We ran r2SCAN on PbBiSbTe4 (space group I-4m2) (at 2 GPa) and found that its cell volume per atom is 34.3 Å³ per atom.
We ran PBE0@PBE on Hf5SiN8 (space group I-4) and found that its calculated minimum direct band gap is 3.402 eV.
We ran PBE+D3(BJ) on PtSnS4 (space group P-3m1) (+2.25% biaxial strain in the (0001) plane, other dimensions held) and found that its average nearest-neighbor distance ⟨dNN⟩ is 2.509 angstrom, its minimum first-shell distance around Sn is 2.592 angstrom and its longest Sn bond length in the first coordination shell is 2.592 angstrom.
We ran PET-OMat-S (machine-learned potential) on Sn2PtLu (space group P4/mmm) and found that its arithmetic mean of the Voigt and Reuss shear moduli is 29.31 GPa, its VRH Young's modulus is 79.91 GPa, its elastic modulus C11 is 131.4 GPa, its elastic modulus C12 is 104.0 GPa, its elastic modulus C13 is 71.71 GPa and its elastic modulus C33 is 125.5 GPa.
We ran r2SCAN on CuCo (space group R-3m) (remark: doubtful: it includes the strain energy of another functional's geometry) and found that its relative energy E_rel (reference: Cmmm structure) is -40.31 meV atom⁻¹.
When rock-salt InSb (space group Fm-3m) is calculated with rSCAN, the DOS within ~0.2 eV of EF is 0.604 states/eV per atom and the Fermi-surface average of vF is 9.904 10⁵ m/s.
When α-CaF2 (+2.4% biaxial strain in the (001) plane) is calculated with PBEsol, the cell volume per atom is 13.7 Å³ per atom. When unstrained CaF2 (Fm-3m) is measured, the volume is 13.59 Å³/atom (diffraction).
When calcite-type AlBO3 is calculated with LDA, the calculated band-gap energy is 5.69 eV.
We ran PET-OMat-S (machine-learned potential) on In2Si2O7 (space group C2/m) (+2.4% uniaxial strain along [100]) and found that its cell volume per atom is 12.5 Å³ per atom. Measurements on unstrained In2Si2O7 (C2/m) find a volume of 11.89 Å³/atom (300 K, diffraction).
When polar orthorhombic HfO2 (space group Pca21) (+1% uniaxial strain along [100]) is calculated with PBEsol, the direction-averaged hole mass mh (harmonic mean) is 1.979 m_0, the strain energy per atom is 1.033 meV atom⁻¹ and the uniaxial normal stress (compression negative) is 3.276 GPa.
When La2GeSiO7 (space group Cm) is calculated with PBEsol, the static εr is 12.6.
We ran PBEsol on CdTe (space group P6422) (remark: doubtful: the gap is so narrow that the bands may be crossed or inverted) and found that its calculated band-gap energy is 0.09 eV. In the lab, CdTe (zincblende, F-43m) shows a band gap of 1.43 eV (298 K).
When NbHfSiGe (space group Pmmm) is calculated with PET-OMat-S (machine-learned potential) (remark: without LO-TO splitting), the top zone-centre optical mode is 333 cm-1.
When ordered Cd0.2Zn0.8Te (space group R3m) is calculated with SevenNet-l3i5+D3(BJ) (machine-learned potential), the minimum optical phonon frequency ω_min at the Γ point (imaginary modes negative) is 22.66 cm-1.
When MgO (space group Fm-3m) (+1% biaxial strain in the (001) plane) is calculated with CHGNet 0.3.0 (machine-learned potential), the cell volume per atom is 9.8 Å³ per atom. Measurements on unstrained MgO (Fm-3m) find a volume of 9.33 Å³/atom (298 K, diffraction).
When CaF2-type NiSi2 is calculated with WC, the DOS within ~0.2 eV of EF is 0.297 states/eV per atom and the Fermi-surface average of vF is 6.676 10⁵ m/s.
When a two-dimensional structure of BiSb3S6 is calculated with HSE06 (remark: doubtful: the cells may differ in a second way, such as a distortion that only some of them made, so their differences needn't come from the stated change), the calculated band-gap energy is 2.28 eV.
We ran MACE-MPA-0 (machine-learned potential) on MnFe2Pt3Ni6 (space group Pmm2) and found that its formation enthalpy is -0.20 eV atom⁻¹.
When Cu2NF (space group P-4m2) (at 5 GPa) is calculated with r²SCAN+rVV10, the cell volume per atom is 11.0 Å³ per atom.
When AlGaNAs (space group P-6m2) is calculated with PET-OMAD-S (machine-learned potential) (remark: without LO-TO splitting), the top zone-centre optical mode is 491 cm-1.
When Cs2SnI6 (space group Fm-3m) is calculated with r2SCAN (remark: without LO-TO splitting), the top zone-centre optical mode is 158 cm-1.
We ran PBEsol on Al3SbAs2 (space group I-4m2) and found that its formation enthalpy is -0.30 eV atom⁻¹.
When HfZrO4 (space group Pmmn) (+0.8% biaxial strain in the (001) plane) is calculated with PBE (remark: doubtful), the direction-averaged hole mass mh (harmonic mean) is 1.508 m_0.
When cubic K3Bi (space group Fm-3m) is calculated with HSE06@PBE, the calculated minimum direct band gap is 0.789 eV.
We ran vdW-DF-C09 on Hf3Zr2N5 (space group R-3m) (-1.5% biaxial strain in the (0001) plane) and found that its DOS within ~0.2 eV of EF is 0.319 states/eV per atom, its strain energy per atom is 7.913 meV atom⁻¹ and its mean in-plane stress (negative in compression) is -7.368 GPa.
When a sheet of Ge2PbC3 is calculated with RPBE, the DOS within ~0.2 eV of EF is 0.171 states/eV per atom.
When a two-dimensional structure of C (+1.6% biaxial strain in its plane) is calculated with PBE, the calculated band-gap energy is 0.00 eV.
When SnHfSr2O6 (space group I4/m) is calculated with PBEsol, the effective mass of electrons is 0.38 m_0.
When ReWS3Se (space group P3m1) is calculated with PBE+D3(BJ), the formation enthalpy is -0.59 eV atom⁻¹.
When HfZrS2Se2 (space group Pm) (+2.4% uniaxial strain along [010]) is calculated with LDA, the minimum optical phonon frequency ω_min at the Γ point (imaginary modes negative) is 67.16 cm-1.
We ran PBE on zinc-blende Si0.5Ge0.5 and found that its cell volume per atom is 21.9 Å³ per atom.
We ran PBE+U on orthorhombic CrLaO3 and found that its highest spin magnetic moment among all atomic sites is 2.880 μ_B. Experiment gives it an ordered moment of 2.8 μB (perovskite, for Cr).